First-principles data

Compound	Symmetry	Theory	V/N [Å³/atom]	measured
YTe7S16	#166	HSE06+D3	23.2	-
Ga3AlN4	Pm	HSE06+D3	10.9	-
Ce3PuO8	#65	r2SCAN	13.3	-
FeTi7F24	#2	r2SCAN+U	14.0	-
Ba6Lu2W3O18	#166	HSE06	14.6	volume = 14.50 Å³/atom (diffraction)
Tl4Si5O12	#15	r2SCAN	16.9	volume = 16.57 Å³/atom (293 K, diffraction)
Ca2InAsN4	#4	HSE06	14.3	-
RbCrF4	#57	r2SCAN+U	14.9	-
Sr2PdAl3	#8	r2SCAN	25.2	-
Zr2CoP	#11	r2SCAN+rVV10	16.6	-
ordered MgSe0.8S0.2	#166	r2SCAN+rVV10	19.7	-
CdI2-type VI2	#164	r2SCAN+rVV10	31.9	-
Nb2SiTe4	#2	r2SCAN+D4	26.1	-
Y3InO6	P1	r2SCAN	14.5	-
ordered MgSn0.9375Ge0.0625O3	#146	r2SCANh	11.1	-
Cu8Ti15SnO40	#1	HSE06	10.6	-
ScTi2TaRu4	#123	r2SCAN	15.2	-
B1 BaO	-	PBEsol	20.7	-
ordered Hg0.2Cd0.8S	#160	r2SCAN	25.5	-
CoWTeO6	#18	r2SCAN+U+rVV10	12.8	-
CsFe4As2	#166	r2SCAN	19.7	-
Hf4B3C2	#63	r2SCAN+rVV10	11.7	-
NdBO3	#2	r2SCAN	12.3	volume = 12.10 Å³/atom (293 K, diffraction)
AlTi2O5	Cmcm	r2SCAN	10.8	-